Experimentally, unstrained RbMgCl3 (P63/mmc) has a volume of 25.54 Å³/atom (diffraction). Within DFT-PBEsol, cubic RbMgCl3 (-1% equibiaxial strain in (110)) is found to have a volume of 24.2 Å3/atom.

NbMoW2 [P4/mmm] was studied in DFT-r2SCAN, where its volume equals 16.3 Å3/atom.

Within SevenNet-0 (machine-learned potential), Sb2CrO2S3 [I4/mmm] is found to have a volume of 16.3 Å3/atom.

Pd7Ni [Fm-3m] was studied in HISS, where its volume equals 14.6 Å3/atom.

Measurements on BaSe (Fm-3m) find a volume of 35.94 Å³/atom (diffraction). Within DFT-r2SCAN, the barium selenide BaSe [R3m] is found to have a volume of 36.6 Å3/atom.

CaCdRuZn3 intermetallic [R3m] was studied in DFT-HSE06, where its volume equals 17.6 Å3/atom.

Within DFT (LDA), GeZr2S3Se3 [P3m1] (-0.75% equibiaxial strain in (10-10)) is found to have a volume of 21.1 Å3/atom.

Bi4Te3O4 [Amm2] was studied in SevenNet-l3i5 (machine-learned potential), where its volume equals 22.2 Å3/atom.

the magnesium tantalum nitride Mg3TaN3 [Cmcm] (+2% equibiaxial strain in (100)) was studied in r2SCAN+SOC, where its volume equals 13.4 Å3/atom.

Hf3S5Te [P31m] was studied in r2SCAN+rVV10, where its volume equals 24.4 Å3/atom.

Experiment gives unstrained AgCl (Fm-3m) a volume of 21.33 Å³/atom (diffraction). rock-salt AgCl [Fm-3m] (-0.8% [111] uniaxial strain) was studied in GFN1-xTB (tight binding), where its volume equals 21.7 Å3/atom.

Within PET-MAD-S 1.6 (machine-learned potential), the calcium tin telluride CaSnTe2 [P4/mmm] is found to have a volume of 32.4 Å3/atom.

ordered AlP0.5As0.5 [R-3m] (+2.4% equibiaxial strain in (0001)) was studied in GFN1-xTB (tight binding), where its volume equals 17.3 Å3/atom.

ordered Ga0.2Al0.8N [R3m] was studied in DFT-PBEsol, where its volume equals 10.7 Å3/atom.

Within SevenNet-0 (machine-learned potential), ZrPtNiCu intermetallic [Pmmm] is found to have a volume of 15.2 Å3/atom.

Within rVV10, CaOBr [C2/m] is found to have a volume of 21.7 Å3/atom.

Within DFT-HSE06, Si5C [I-4m2] is found to have a volume of 16.4 Å3/atom.

Experiment gives Ca3GeO (Pm-3m) at ambient pressure a volume of 21.14 Å³/atom (diffraction). Within DFT-PBEsol, cubic antiperovskite Ca3GeO (8 GPa) is found to have a volume of 18.4 Å3/atom.

Within r2SCAN+D3(BJ), HfSHBr [R3m] is found to have a volume of 17.7 Å3/atom.

V2SiMoC4 [P3m1] was studied in DFT-r2SCAN, where its volume equals 11.5 Å3/atom.

Within DFT-PBEsol, RuCu intermetallic [Pmma] is found to have a volume of 12.6 Å3/atom.

InGa2 intermetallic [C2/m] was studied in DFT-PBEsol, where its volume equals 20.4 Å3/atom.

When Nb3In (Pm-3n) is measured, the volume is 18.64 Å³/atom (diffraction). Within PET-OMAD-S (machine-learned potential), Nb3In intermetallic [P6_3/mmc] is found to have a volume of 18.4 Å3/atom.

Within PET-OMat-S (machine-learned potential), Ti6HfV2In3 intermetallic [Cmmm] is found to have a volume of 18.1 Å3/atom.